* Cd$_{4}$SSe$_{2}$Te (space group #121), bromine dopant on a selenium site, 1 in 8: r2SCAN meta-GGA lattice parameter a 6.222 Å, lattice parameter c 12.39 Å, average distance from the dopant site to its 4 nearest neighbors 2.912 Å, relative variation of the volume per atom 2.031 %
* stannite Cu2CdSiTe4 (space group I-42m), Ag substituting for Cu, 1 in 8: r2SCAN meta-GGA lattice parameter a 6.202 Å, lattice parameter c 11.84 Å, average distance from the dopant site to its 4 nearest neighbors 2.742 Å, relative variation of the volume per atom 1.455 %
* SrCaBi$_{6}$ (space group #123), yttrium dopant on a strontium site, 1 in 4: r2SCAN meta-GGA lattice parameter a 4.955 Å, lattice parameter c 10.20 Å, average distance from the dopant site to its 12 nearest neighbors 3.478 Å, relative variation of the volume per atom -0.586 %
* Ba$_{2}$AuP (space group #139): r2SCAN meta-GGA lattice parameter a 5.570 Å, lattice parameter c 7.875 Å, crystal density 6.832 g/cm^3, mean nearest-neighbor separation 3.410 Å, average distance from P to its 8 nearest neighbors 3.410 Å
* AgBSe2, sheet: DFT (PBEsol) lattice parameter a 4.392 Å, b-axis length 7.153 Å, thickness excluding van der Waals radii 3.210 Å
* Fe$_{5}$Co$_{3}$ (space group #166), aluminum dopant on an iron site (next to 5 Co and 3 Fe), 1 in 20: r2SCAN meta-GGA lattice parameter a 4.010 Å, lattice parameter c 19.67 Å, average distance from the dopant site to its 8 nearest neighbors 2.492 Å, relative variation of the volume per atom 0.143 %
* Zr$_{3}$NbO (space group #166), nitrogen dopant on an oxygen site, 1 in 7: r2SCAN meta-GGA lattice parameter a 6.348 Å, lattice parameter c 7.774 Å, average distance from the dopant site to its 6 nearest neighbors 2.224 Å, relative variation of the volume per atom 0.111 %
* ScRuGa3 (space group Pm-3m), Cd substituting for Ga (14-fold site), 1 in 18: r2SCAN meta-GGA lattice parameter a 6.231 Å, average distance from the dopant site to its 14 nearest neighbors 3.106 Å, relative variation of the volume per atom 0.720 %
* Ru$_{3}$Ir$_{2}$NiAl$_{2}$ (space group #123): r2SCAN meta-GGA lattice parameter a 2.742 Å, lattice parameter c 14.05 Å, crystal density 12.57 g/cm^3, mean nearest-neighbor separation 2.590 Å, minimum atomic pair distance r$_{min}$ 2.485 Å
* Zr6AlTe2 (space group P31m), Br substituting for Te, 1 in 6: r2SCAN meta-GGA lattice parameter a 7.581 Å, lattice parameter c 3.972 Å, average distance from the dopant site to its 9 nearest neighbors 3.016 Å, relative variation of the volume per atom -0.733 %
* K2NaMnCl6 (space group I4/m), Ba substituting for K, 1 in 6: r2SCAN meta-GGA lattice parameter a 6.945 Å, lattice parameter c 10.63 Å, average distance from the dopant site to its 8 nearest neighbors 3.316 Å, relative variation of the volume per atom 0.977 %
* monoclinic AlNbO4 (space group C2/m), Cd substituting for Nb, 1 in 6: r2SCAN meta-GGA lattice parameter a 12.20 Å, b-axis length 3.783 Å, lattice parameter c 6.552 Å, average distance from the dopant site to its 6 nearest neighbors 2.208 Å, relative variation of the volume per atom 2.043 %
* Ir$_{3}$NiSi$_{2}$ (space group #26), germanium dopant on a silicon site (next to 9 Ir and 1 Ni), 1 in 8: r2SCAN meta-GGA lattice parameter a 3.934 Å, b-axis length 7.475 Å, lattice parameter c 5.325 Å, average distance from the dopant site to its 10 nearest neighbors 2.619 Å, relative variation of the volume per atom 0.887 %
* Al$_{5}$As$_{3}$Sb$_{2}$ (space group #8), tellurium dopant on an antimony site, 1 in 6: r2SCAN meta-GGA lattice parameter a 7.198 Å, b-axis length 20.77 Å, lattice parameter c 4.155 Å, average distance from the dopant site to its 4 nearest neighbors 2.736 Å, relative variation of the volume per atom -0.229 %
* TiCu2Al (space group Fm-3m): r2SCAN meta-GGA lattice parameter a 5.984 Å; vs lab value: a = 6.024 Å (diffraction)
* Fr$_{2}$TlRhF$_{6}$ (space group #225): HSE06 hybrid DFT lattice parameter a 9.400 Å, crystal density 6.937 g/cm^3, mean nearest-neighbor separation 2.331 Å, minimum atomic pair distance r$_{min}$ 1.987 Å
* Zn4Ga (space group C2/m): DFT (PBEsol) lattice parameter a 4.838 Å, b-axis length 2.906 Å, lattice parameter c 10.72 Å, crystal density 7.400 g/cm^3, mean nearest-neighbor separation 2.626 Å, average distance from Ga to its 12 nearest neighbors 2.789 Å
* Ti$_{2}$GaC (space group #160), silicon dopant on a carbon site, 1 in 7: r2SCAN meta-GGA lattice parameter a 3.123 Å, lattice parameter c 20.12 Å, average distance from the dopant site to its 6 nearest neighbors 2.356 Å, relative variation of the volume per atom 3.824 %
* RhPd$_{6}$Ni (space group #123), cobalt dopant on a rhodium site, 1 in 4: DFT (PBEsol) lattice parameter a 3.816 Å, lattice parameter c 7.652 Å, average distance from the dopant site to its 12 nearest neighbors 2.693 Å, relative variation of the volume per atom -0.508 %
* pyrite-type palladium pernitride, lithium dopant on a palladium site, 1 in 16: r2SCAN meta-GGA lattice parameter a 5.038 Å, average distance from the dopant site to its 6 nearest neighbors 2.256 Å, relative variation of the volume per atom 1.361 %
* Ta$_{5}$Nb$_{2}$C$_{7}$ (space group #166), vanadium dopant on a tantalum site (site 2 of 3), 20% V: r2SCAN meta-GGA lattice parameter a 3.140 Å, lattice parameter c 53.45 Å, average distance from the dopant site to its 6 nearest neighbors 2.155 Å, relative variation of the volume per atom -2.547 %
* PdPbF$_{6}$ (space group #148), bromine dopant on a fluorine site, 1 in 24: DFT (PBEsol) lattice parameter a 5.581 Å, lattice parameter c 14.90 Å, mean shortest interatomic distance from the doping site 2.371 Å, relative variation of the volume per atom 3.389 %
* Cu4Zn3 (space group I4/mmm), Mg substituting for Zn (next to 6 Cu and 8 Zn), 1 in 15: r2SCAN meta-GGA lattice parameter a 2.964 Å, lattice parameter c 19.93 Å, average distance from the dopant site to its 14 nearest neighbors 2.771 Å, relative variation of the volume per atom 1.109 %
* VWGe$_{4}$ (space group #12): r2SCAN meta-GGA lattice parameter a 8.814 Å, b-axis length 3.295 Å, lattice parameter c 6.574 Å, crystal density 9.846 g/cm^3, mean nearest-neighbor separation 2.653 Å, interaxial angle β in the conventional cell 111.9 degrees